We ran WC+SOC on hexagonal BaAgP [P-6m2, hexagonal] (-4.5% [0001] uniaxial strain) and found that its calculated energy gap is 0.0 eV. When Ra3CaO4 [Cmmm] is calculated with HISS+SOC, the Debye temperature from elastic constants is 257.0 K. We ran DFT-LDA on MgCdZn2Se4 [Pmm2] and found that its directionally averaged hole effective mass (harmonic mean) is 0.257 mₑ. We ran SevenNet-l3i5 (machine-learned potential) on tetragonal La<sub>2</sub>Y<sub>2</sub>Ge<sub>2</sub>O [I4/mmm, tetragonal] and found that its atomic volume is 24 A^3/atom. We ran GFN1-xTB (tight binding) on SnGeSi6 [Cm] (remark: without LO-TO splitting) and found that its top zone-centre optical mode is 447 cm-1. We ran HSE06+D3(BJ) on rhombohedral ScSb<sub>3</sub>SeTe<sub>5</sub> [R3m, rhombohedral] and found that its effective mass of electrons is 0.19 mₑ. When cubic RuCuAl<sub>6</sub> [Fm-3m, cubic] is calculated with DFT (PBEsol) (remark: without LO-TO splitting), the top zone-centre optical mode is 392 cm-1. We ran HSE06 hybrid DFT on tetragonal Ru<sub>2</sub>CuAl [P4mm, tetragonal] (lattice parameters set to Ag<sub>2</sub>CuAl values) and found that its calculated energy gap is 0.0 eV. We ran DFT (PBEsol) on Mo3Ru2Cu3 [P-4m2] and found that its ρ(300 K) is 76 micro-ohm cm. We ran HSE06 hybrid DFT on tetragonal TiCoAl<sub>5</sub> [P4/mmm, tetragonal] and found that its calculated energy gap is 0.0 eV. When cubic PtAu<sub>3</sub>Al<sub>8</sub> [Pm-3m, cubic] is calculated with PET-MAD-S 1.6 (machine-learned potential), the transverse acoustic velocity v<sub>T</sub> in polycrystalline form is 2.231 km s⁻¹ and the Debye temperature from elastic constants is 284.6 K. When trigonal CdSbP [P3m1, trigonal] is calculated with rVV10, the C<sub>33</sub> is 55.37 GPa, the C<sub>44</sub> is 18.33 GPa, the Poisson's ratio ν<sub>H</sub> in the Hill approximation is 0.300, the aggregate compressional wave velocity V<sub>P</sub> is 3.257 km s⁻¹, the transverse acoustic velocity v<sub>T</sub> in polycrystalline form is 1.741 km s⁻¹ and the Debye temperature from elastic constants is 198.4 K. When tetragonal Sr<sub>2</sub>CdO<sub>3</sub> [I4/mmm, tetragonal] is calculated with DFT-LDA, the C<sub>33</sub> is 231.0 GPa, the C<sub>44</sub> is 56.14 GPa, the Poisson's ratio ν<sub>H</sub> in the Hill approximation is 0.265, the aggregate compressional wave velocity V<sub>P</sub> is 5.732 km s⁻¹, the transverse acoustic velocity v<sub>T</sub> in polycrystalline form is 3.241 km s⁻¹ and the Debye temperature from elastic constants is 434.3 K. We ran r2SCAN meta-GGA on tetragonal HfSn<sub>2</sub> [I4/mcm, tetragonal] and found that its atomic volume is 26 A^3/atom. We ran DD-RSH-CAM+SOC on monoclinic Lu<sub>2</sub>Si<sub>2</sub>O<sub>7</sub> [C2/m, monoclinic] ((100)-plane biaxial strain: -3%) and found that its calculated energy gap is 8.5 eV. When unstrained Lu2Si2O7 (C2/m) is measured, the optical gap is 7.15 eV (10 K, exciton peak in synchrotron VUV luminescence excitation). When orthorhombic TiNi<sub>5</sub> [Cmmm, orthorhombic] is calculated with r2SCAN+rVV10, the atomic volume is 11 A^3/atom. We ran sX-LDA on tetragonal ordered Zr<sub>0.5</sub>Ti<sub>0.5</sub>PtSi [P-4m2, tetragonal] ((001)-plane biaxial strain: -4.5%) and found that its calculated lowest direct bandgap is 1.081 eV, its strain energy is 53.48 meV atom⁻¹ and its mean biaxial stress (tension positive) is -10.86 GPa. We ran r2SCAN meta-GGA on tetragonal TaAsO<sub>5</sub> [P4/n, tetragonal] and found that its formation energy per atom is -2.2 eV/atom. When orthorhombic Sr<sub>3</sub>In<sub>2</sub>SnGe [Imm2, orthorhombic] (lattice parameters set to Sr<sub>3</sub>Al<sub>2</sub>SnGe values) is calculated with DFT (PBEsol) (remark: without LO-TO splitting), the top zone-centre optical mode is 221 cm-1. We ran r2SCAN+rVV10 on trigonal LiAlTe<sub>2</sub> [P3m1, trigonal] and found that its formation energy per atom is -0.7 eV/atom. We ran DFT-LDA on orthorhombic Ba<sub>2</sub>MgCa [Imm2, orthorhombic] and found that its density of electronic states g(E) within roughly 0.4 eV on either side of the Fermi level is 1.134 states/eV per atom. When hexagonal YRh<sub>2</sub>Zn<sub>3</sub> [P6/mmm, hexagonal] is calculated with DFT (PBEsol) (remark: without LO-TO splitting), the top zone-centre optical mode is 268 cm-1. When Ga2SiSe [I-42d] is calculated with DFT (PBEsol), the calculated energy gap is 1.0 eV. When orthorhombic LaLuInF<sub>7</sub> [Amm2, orthorhombic] is calculated with r2SCAN+rVV10, the atomic volume is 18 A^3/atom.